C4H5BrClN3 (P-1), at 1.5 GPa by HSE06+D3(BJ) (remark: doubtful) → CBM effective mass 3.42 m₀
4H-carborundum, shear strain of +1.5% between the [1-100] and [11-20] directions by BLYP → CBM effective mass 0.39 m₀ [experiment: unstrained SiC (4H, P63mc): electron mass = 0.4 m_e (per valley with 3 valleys, used for Richardson constant on (0001))]
molybdenum(IV) selenide (P-6m2), under 2 GPa by r2SCAN+rVV10 → CBM effective mass 0.56 m₀ [experiment: MoSe2 (1H monolayer, P63/mmc): electron mass = 0.8 m_e (monolayer, temperature dependence of Shubnikov-de Haas oscillation amplitude)]
Sc2GeO5 (C2/c), ε = +2% along [010], all other strain components zero by DFT-HSE06 → CBM effective mass 0.66 m₀
RnF3 (P2_1/c) by r2SCAN+D3(BJ) → CBM effective mass 1.42 m₀
HfTi7O16 (P1), +1% uniaxial strain along [001] by GFN1-xTB (tight binding) (remark: doubtful) → CBM effective mass 3.40 m₀
CuAgCa2S2F2 (P-4m2), lattice parameters set to Sr2AgCuS2F2 values by DFT-r2SCAN → CBM effective mass 0.33 m₀
Pb4Cd2O4BrCl3 (P1), +1.5% biaxial strain in the (010) plane, other dimensions held by rVV10 → CBM effective mass 0.51 m₀
Be2HgZnS4 (Cm) by DFT-r2SCAN → CBM effective mass 0.24 m₀
copper(I) dicyanamide (Cmcm), shear strain of +3.6% between the [001] and [100] directions by HSE06+D3(BJ) → CBM effective mass 0.38 m₀
Cu2GaAlTe2Se2 (C2) by DFT-PBEsol → CBM effective mass 0.07 m₀
Sn2HfGe3Se12 (P1) by DFT-PBEsol → CBM effective mass 1.09 m₀
moganite (silicon dioxide), uniaxially strained by +3% along [100] by MGGAC → CBM effective mass 0.51 m₀ [experiment: SiO2 (amorphous): electron mass = 0.5 m_e (film, tunnelling effective mass, thermally grown thin oxide, Fowler-Nordheim tunnelling)]
Sn3Br4I2 (P-3m1), +2% biaxial strain in the (0001) plane by DFT-r2SCAN (remark: doubtful: the result may have an error that comes from the set-up or the analysis) → CBM effective mass 0.60 m₀
O3-lithium chromite, uniaxially strained by +0.8% along [0001] by DFT-PBEsol (remark: not the ground state) → CBM effective mass 1.16 m₀
octafluoronaphthalene (C10F8), ε = +2.4% along [010], all other strain components zero by r2SCAN+D3(BJ) (remark: doubtful) → CBM effective mass 8.94 m₀
Al8P5Sb3 (Amm2) by DFT-PBEsol (remark: doubtful) → CBM effective mass 0.33 m₀
carbon diselenide (P4_2/mnm) by HSE06+D3 → CBM effective mass 1.22 m₀
B2PAs (R3m), -2.4% equibiaxial strain in (10-10) by GFN1-xTB (tight binding) → CBM effective mass 0.40 m₀
SrGeF (R-3m) by DFT-PBEsol → CBM effective mass 0.08 m₀
Mg3ZnSeS2Te (Fmm2) by MS-PBEl → CBM effective mass 0.23 m₀
Cd2SiTe4 (I-42m) by mBEEF → CBM effective mass 0.18 m₀
GaCdPSe (R3m) by rSCAN → CBM effective mass 0.09 m₀
Cu4Zn2SiGeS8 (C2) by DFT-PBEsol → CBM effective mass 0.20 m₀